{"compound": "HfTiCSi", "space_group": "Pmn2_1", "system": "O_C center, with 12.5% oxygen", "method": "PBEsol", "lattice constant a [Å]": 3.041, "lattice constant b [Å]": 6.953, "lattice constant c [Å]": 5.268, "mean distance from the doped site to its 7 nearest neighbours [Å]": 2.356, "change in volume per atom [%]": 3.459}
{"compound": "Cr3Fe3Ir2", "space_group": "P-6m2", "system": "Ni substituting for Fe, 1 in 9", "method": "LDA", "lattice constant a [Å]": 5.084, "lattice constant c [Å]": 4.015, "mean distance from the doped site to its 12 nearest neighbours [Å]": 2.519, "change in volume per atom [%]": 0.077}
{"compound": "Ru3RhCo2Al6 intermetallic", "space_group": "P2/m", "method": "PBEsol", "lattice constant a [Å]": 6.553, "lattice constant b [Å]": 2.930, "lattice constant c [Å]": 8.290, "density [g/cm³]": 7.542, "mean distance to the nearest neighbour [Å]": 2.512, "β of the conventional cell [°]": 108.4}
{"compound": "HfTi3CN", "space_group": "Amm2", "system": "W substituting for Hf, 1 in 4", "method": "PBEsol", "lattice constant a [Å]": 3.094, "lattice constant b [Å]": 6.988, "lattice constant c [Å]": 7.195, "mean distance from the doped site to its 3 nearest neighbours [Å]": 2.121, "change in volume per atom [%]": -1.856}
{"compound": "K3BrI2", "space_group": "P-3m1", "method": "PBE", "lattice constant a [Å]": 4.943, "lattice constant c [Å]": 12.15, "density [g/cm³]": 2.914, "mean distance to the nearest neighbour [Å]": 3.475, "shortest distance between two atoms [Å]": 3.398}
{"compound": "zirconium titanium nitride ZrTiN2", "space_group": "P4/mmm", "system": "B_N center (next to 2 Ti and 4 Zr), on 1 of 16 sublattice sites", "method": "PBE", "lattice constant a [Å]": 3.163, "lattice constant c [Å]": 4.450, "mean distance from the doped site to its 6 nearest neighbours [Å]": 2.234, "change in volume per atom [%]": 1.205}
{"compound": "InAlNSb", "space_group": "R3m", "method": "r2SCAN", "lattice constant a [Å]": 3.915, "lattice constant c [Å]": 19.57}
{"compound": "zirconium aluminum carbide Zr5Al2C3", "space_group": "C2/m", "system": "B_C center (site 1 of 2), on 1 of 9 sublattice sites", "method": "PBEsol", "lattice constant a [Å]": 5.732, "lattice constant b [Å]": 3.310, "lattice constant c [Å]": 17.32, "mean distance from the doped site to its 6 nearest neighbours [Å]": 2.351, "change in volume per atom [%]": 0.883}
{"compound": "SiSn", "space_group": "P3m1", "system": "Sb_Sn center (next to 3 Si and 1 Sn), on 1 of 12 sublattice sites", "method": "PBEsol", "lattice constant a [Å]": 4.229, "lattice constant c [Å]": 10.41, "mean distance from the doped site to its 4 nearest neighbours [Å]": 2.691, "change in volume per atom [%]": 0.425}
{"compound": "2H-MoS2", "space_group": "P6_3/mmc", "system": "Cl_S center, on 1 of 16 sublattice sites", "method": "PBE+D3(BJ)", "lattice constant a [Å]": 3.147, "lattice constant c [Å]": 12.08, "mean distance from the doped site to its 3 nearest neighbours [Å]": 2.507, "change in volume per atom [%]": 0.069}
{"compound": "gallium aluminum phosphide GaAlP2", "system": "thin (11-20)-oriented layer, approximately 8 Å thick, {110} in cubic notation", "method": "PBEsol", "lattice constant a [Å]": 6.681, "lattice constant b [Å]": 6.681, "mean distance to the nearest neighbour [Å]": 2.332, "height between the outermost atoms [Å]": 6.239}
{"compound": "Sc4AlN5", "space_group": "Immm", "method": "r2SCAN", "lattice constant a [Å]": 3.120, "lattice constant b [Å]": 4.470, "lattice constant c [Å]": 15.60, "density [g/cm³]": 4.225, "mean distance to the nearest neighbour [Å]": 2.179, "shortest distance between two atoms [Å]": 2.118}
{"compound": "Ge3Si3N8", "space_group": "Imm2", "system": "Al_Ge center (4-fold site), on 1 of 6 sublattice sites", "method": "r2SCAN", "lattice constant a [Å]": 5.646, "lattice constant b [Å]": 5.636, "lattice constant c [Å]": 7.998, "mean distance from the doped site to its 4 nearest neighbours [Å]": 1.871, "change in volume per atom [%]": 0.193}
{"compound": "FeSi-type PtAl", "system": "Ga_Al center, on 1 of 16 sublattice sites", "method": "PBE", "lattice constant a [Å]": 4.919, "mean distance from the doped site to its 7 nearest neighbours [Å]": 2.652, "change in volume per atom [%]": 0.199}
{"compound": "Al2SeS", "system": "2D sheet", "method": "PBEsol", "lattice constant a [Å]": 3.630, "height between the outermost atoms [Å]": 4.843}
{"compound": "HfSTe", "system": "2D sheet, +2% in-plane biaxial strain", "method": "PBE", "lattice constant a [Å]": 3.875, "height between the outermost atoms [Å]": 3.127}
{"compound": "AgTaO3", "space_group": "R-3c", "method": "PBEsol", "lattice constant a [Å]": 5.481, "lattice constant c [Å]": 13.81, "density [g/cm³]": 9.345, "mean distance to the nearest neighbour [Å]": 2.067, "shortest distance between two atoms [Å]": 1.991, "experiment": "AgTaO3 (perovskite type): density 9.244 g/cm³ (X-ray cell volume)"}
{"compound": "A15 Ti3Ir", "method": "r2SCAN", "lattice constant a [Å]": 5.000, "experiment": "a = 5.012 Å (A15)"}
{"compound": "Cd5S2Se2Te", "space_group": "I-4m2", "method": "PBE", "lattice constant a [Å]": 4.381, "lattice constant c [Å]": 30.67}
{"compound": "TlBiSeTe", "space_group": "R3m", "system": "Sb_Te center, on 1 of 7 sublattice sites", "method": "PBEsol", "lattice constant a [Å]": 4.366, "lattice constant c [Å]": 22.55, "mean distance from the doped site to its 6 nearest neighbours [Å]": 3.168, "change in volume per atom [%]": -1.852}
{"compound": "mercury thallium carbide HgTl2C2", "space_group": "P-3m1", "method": "rev-vdW-DF2", "lattice constant a [Å]": 3.559, "lattice constant c [Å]": 8.542}
{"compound": "Al", "system": "Cd_Al center, on 1 of 27 sublattice sites", "method": "r2SCAN", "lattice constant a [Å]": 4.015, "mean distance from the doped site to its 12 nearest neighbours [Å]": 2.874, "change in volume per atom [%]": 1.601}
{"compound": "cadmium telluride CdTe", "space_group": "I-4m2", "system": "Au_Cd center, +0.75% biaxial strain in the (001) plane, 1/16 doping", "method": "PBEsol", "lattice constant a [Å]": 4.628, "lattice constant c [Å]": 6.352, "mean distance from the doped site to its 4 nearest neighbours [Å]": 2.714, "change in volume per atom [%]": -0.882}
{"compound": "scandium indium nitride ScInN2", "space_group": "P3m1", "method": "r2SCAN", "lattice constant a [Å]": 3.257, "lattice constant c [Å]": 15.77}
{"compound": "CdI2-type FeI2", "method": "rev-vdW-DF2", "lattice constant a [Å]": 3.959, "lattice constant c [Å]": 6.625, "experiment": "a = 4.04, c = 6.75 Å (CdI2 type)"}
{"compound": "VOCl", "space_group": "Pmmn", "method": "PBE+D3(BJ)", "lattice constant a [Å]": 3.327, "lattice constant b [Å]": 3.744, "lattice constant c [Å]": 7.770, "density [g/cm³]": 3.514, "mean distance to the nearest neighbour [Å]": 2.081, "mean spacing of the layers [Å]": 7.770, "experiment": "a = 3.78, b = 3.3, c = 7.91 Å (orthorhombic layered oxyhalide (FeOCl type), on the paper's own axes), density 3.44 g/cm³ (FeOCl type, 293 K, pycnometry)"}
{"compound": "FeSi-type RuSi", "space_group": "P213", "system": "Sb substituting for Si, 1 in 16", "method": "PBE", "lattice constant a [Å]": 4.772, "mean distance from the doped site to its 13 nearest neighbours [Å]": 2.822, "change in volume per atom [%]": 2.409}
{"compound": "Ca6As2Cl3Br3", "space_group": "P-4m2", "system": "Te_Cl center (site 2 of 2), on 1 of 6 sublattice sites", "method": "PBEsol", "lattice constant a [Å]": 5.818, "lattice constant c [Å]": 11.56, "mean distance from the doped site to its 4 nearest neighbours [Å]": 3.008, "change in volume per atom [%]": 1.400}
{"compound": "RuIr intermetallic", "space_group": "P4/mmm", "method": "PBE", "lattice constant a [Å]": 2.710, "lattice constant c [Å]": 3.846, "density [g/cm³]": 17.24, "mean distance to the nearest neighbour [Å]": 2.710, "shortest distance between two atoms [Å]": 2.710}
{"compound": "indium gallium phosphide In3GaP4", "space_group": "R3m", "system": "Cd_In center (site 1 of 3), on 1 of 12 sublattice sites", "method": "r2SCAN", "lattice constant a [Å]": 4.083, "lattice constant c [Å]": 40.38, "mean distance from the doped site to its 4 nearest neighbours [Å]": 2.533, "change in volume per atom [%]": -0.247}
{"compound": "indium gallium aluminum antimonide In2GaAlSb4", "space_group": "P-4m2", "system": "Sn_Sb center (next to 2 Al and 2 In), with 6.25% tin", "method": "PBEsol", "lattice constant a [Å]": 4.453, "lattice constant c [Å]": 12.78, "mean distance from the doped site to its 4 nearest neighbours [Å]": 2.722, "change in volume per atom [%]": -0.017}
{"compound": "rock-salt CdS", "method": "PBEsol", "lattice constant a [Å]": 5.406, "density [g/cm³]": 6.075, "mean distance to the nearest neighbour [Å]": 2.703, "shortest distance between two atoms [Å]": 2.703, "experiment": "a = 5.464 Å (powder); CdS (hexagonal, P63mc): density 4.8 g/cm³"}